First-principles data

Task: estimate the HSE result for Mn substituting for Os (site 2 of 2) in OsSi2 (space group Cmce) (1 in 8).
Answer: computed widest gap in the density of states around EF 1.212 eV, computed ε(lowest unoccupied) − ε(highest occupied) 1.212 eV, total magnetic moment per cell 1 μB and maximum local spin moment 1.947 μB
Experimentally, undoped OsSi2 (β-FeSi2 type, orthorhombic, Cmce) has a band gap of 1.4 eV (300 K, indirect).

Q: What does AM05 give for Re substituting for Ga in delafossite CuGaO2 (space group R-3m) (25% Re) (remark: doubtful: the moment doesn't fit the electron count, so bands are partly filled on this k-mesh)?
A: The total magnetic moment per cell is 2.141 μB and the maximum local spin moment is 1.629 μB.

Task: estimate the r²SCAN result for Fe4 Pd3 Pt1 (space group #51).
Answer: average DOS within approximately ±0.4 eV of the Fermi level 0.678 states/eV per atom, spin polarization around the Fermi energy -62.94 % and maximum local spin moment 3.287 μB

Q: What does HSE give for Co4 Ge2 Si2 Ta3 (space group #71) (remark: doubtful: it includes the strain energy of another functional's geometry)?
A: The formation energy is -0.33 eV per atom.

Q: What does HSE give for the neutral point defect V_{Ti} (next to 1 Sn and 11 Ti) in Sn1 Ti8 (space group #139) (27-atom cell)?
A: The average DOS within approximately ±0.4 eV of the Fermi level is 0.808 states/eV per atom.

Q: What does r²SCAN give for N-phase NaNbO3?
A: The mean atomic volume is 12.0 Å³ per atom.
When it is measured, the volume is 11.93 Å³/atom (84 K, diffraction).

Task: estimate the HSE result for a (110)-oriented Al2 Fe1 Sc1 surface (space group #123) (8.3 Å film).
Answer: computed band-gap energy 0.00 eV

Task: estimate the HSEsol result for In7AlAs8 (space group R3m).
Answer: computed widest gap in the density of states around EF 0.455 eV and computed ε(lowest unoccupied) − ε(highest occupied) 0.455 eV